Q: What does DFT-PBEsol give for BaMn2F6 (#162)?
A: The average volume per atom is 16.3 Å^3/atom.

Q: What does OFR2 give for Ni3Ga (#225)?
A: The average volume per atom is 11.0 Å^3/atom.

Q: What does DFT-PBEsol give for MgPd5Ga2 (#139)?
A: The average volume per atom is 14.6 Å^3/atom.

Task: estimate the DFT-r2SCAN result for ScB4N5 (#82).
Answer: average volume per atom 7.2 Å^3/atom

Q: What does DFT-r2SCAN give for PtAsS (#198)?
A: The average volume per atom is 17.9 Å^3/atom.

Task: estimate the DFT-PBEsol result for ordered KI1.5Br0.5 (#12).
Answer: average volume per atom 49.3 Å^3/atom

Q: What does MACE-MPA-0 (machine-learned potential) give for PdIn (#12)?
A: The average volume per atom is 19.3 Å^3/atom.

Task: estimate the DFT-r2SCAN result for ordered PbS0.5Te0.5 (#12).
Answer: average volume per atom 30.5 Å^3/atom

Task: estimate the rev-vdW-DF2 result for Zr2WSi2 (#127) (+2.4% biaxial strain in the (001) plane).
Answer: average volume per atom 17.4 Å^3/atom

Q: What does HSE06+D3 give for montroydite (mercury oxide) (#62) (-0.8% biaxial strain in the (010) plane)?
A: The average volume per atom is 17.1 Å^3/atom.
Experiment gives unstrained HgO (Pnma) a volume of 16.07 Å³/atom (diffraction).

Q: What does DFT-r2SCAN give for PtNi (Pmmn)?
A: The average volume per atom is 13.2 Å^3/atom.

Task: estimate the DFT-PBEsol result for B2Al5As4Sb3 (R3m).
Answer: average volume per atom 22.6 Å^3/atom